First-principles data

With DFT-PBEsol, we obtain for scandium aluminate perovskite(100) (10.4 Å thick film) a surface energy of 1.7 J/m².
Calculations on a neutral Mo vacancy (site 5 of 5) in Mo5S3Se7 (Cm) (45-atom cell) with rVV10 (remark: doubtful: the moment doesn't fit the electron count, so bands are partly filled on this k-mesh) yield a calculated widest gap near the Fermi level of 0.430 eV and a calculated gap between filled and empty levels of 0.000 eV.
With HSE06+D3(BJ), we obtain for 1T-niobium disulfide a density of states within about 0.4 eV of the Fermi level of 0.402 states/eV per atom, a shear modulus (Hill average) of 49.57 GPa, a Young's modulus (Hill average) of 116.4 GPa, an elastic constant C11 of 199.1 GPa, an elastic constant C12 of 34.79 GPa and an elastic constant C13 of 12.17 GPa.
With DFT-PBEsol, we obtain for monoclinic Sc8ZnCuSe2S4 (C2/m, no. 12) an energy of formation of -1.4 eV per atom.
With SCAN+rVV10, we obtain for orthorhombic Bi3InTe6(110) (Cmc21, no. 36) (9.6 Å thick film) an ionization potential of 5.6 eV.
With DFT-PBEsol, we obtain for a neutral Zn vacancy (site 2 of 2) in MgHgZnS3 (P3m1) (48-atom cell, from the pure elements) a defect formation energy of 3.8 eV.
With DFT-r2SCAN, we obtain for neutral antisite Cd on the Te sublattice (next to 4 Cd) in tetragonal ordered Cd0.5Zn0.5Te (P-4m2, no. 115) (32-site supercell, all Δμ = 0 relative to the elemental phases) (remark: doubtful) a defect formation energy of 3.2 eV.
With DFT-r2SCAN, we obtain for Hf substituting for Sc (9-fold site) in Sc5Si2Sb (Fmmm) (1 in 20) a density of states within about 0.4 eV of the Fermi level of 1.083 states/eV per atom.
Calculations on tetragonal PdZrAs2(100) (P4/nmm, no. 129) (13.5 Å thick film) with DFT-HSE06 yield a calculated band gap of 0.0 eV.
Experimentally, Rb2Cd5As4 (Cmcm) has a = 12.432, b = 7.587, c = 12.507 Å (200 K, diffraction, on the paper's own axes). Calculations on orthorhombic Rb2Cd5As4 (Cmcm, no. 63) with DFT-r2SCAN yield a lattice constant a of 12.50 Å, a lattice constant b of 7.637 Å and a lattice constant c of 12.56 Å.
Calculations on tetragonal ordered Ba0.5Sr0.5WO4(100) (I-4m2, no. 119) (7.8 Å thick film) with DFT-PBEsol yield a surface energy of 0.3 J/m².
Calculations on hexagonal MgSc2N(11-20) (P63/mmc, no. 194) (8.0 Å thick film) with r2SCAN+D3(BJ)-ATM (remark: doubtful: it includes the strain energy of another functional's geometry) yield a surface energy of 1.5 J/m².